Calculated properties

DFT-HSE06 predicts that monoclinic PbSi2O6 [C2/c] has a theoretical energy gap of 3.2 eV. DFT-HSE06 predicts that RbBiO2 [C2/c] has a theoretical energy gap of 3.0 eV. In experiments on CaTe (Fm-3m), the optical gap is 4.1 eV. DD-RSH-CAM with spin-orbit coupling gives rock-salt CaTe [Fm-3m] a theoretical energy gap of 2.4 eV. DFT-HSE06 predicts that Pr4O4S3 [Amm2] (remark: 4f levels left out) has a theoretical energy gap of 3.3 eV. rev-vdW-DF2 gives orthorhombic ordered Sn0.5Ge0.5S [Pmc21] a theoretical energy gap of 0.9 eV. As measured, CuFeS2 (I-42d) has a band gap of 0.53 eV (chalcopyrite, 298 K). DFT-HSE06 predicts that chalcopyrite CuFeS2 has a theoretical energy gap of 1.6 eV. DFT-HSE06 predicts that tetragonal ZrNF [P4/nmm] has a theoretical energy gap of 2.7 eV. DFT-PBEsol gives tetragonal Ba2MgZn2 [P4/mbm] a theoretical energy gap of 0.0 eV.